Simulation summary

According to HSEsol, α-cesium lead trichloride has an incompressibility of 25 GPa. Experimentally, CsPbCl3 (Pm-3m) has a bulk modulus of 20.5 GPa (cubic perovskite, 323 K, adiabatic, from single-crystal constants, pulse ultrasonic elastic constants). According to revPBE, hcp cadmium metal has an a of 3.070 Å and a c-axis length of 5.846 Å. Experimentally, it has a = 2.97, c = 5.61 Å (hexagonal). According to PBE+D3, BaNd$_{2}$CuO$_{5}$ (barium neodymium copper oxide) in P4/mbm, tetragonal (remark: 4f moments left out) has a spin moment at the Cu site of 0.55 μ_B. According to GGA-PBE, Pd3P2S8 in P-3m1 has a cell volume per atom of 26.7 Å³/atom. When it is measured, the volume is 22.54 Å³/atom (diffraction).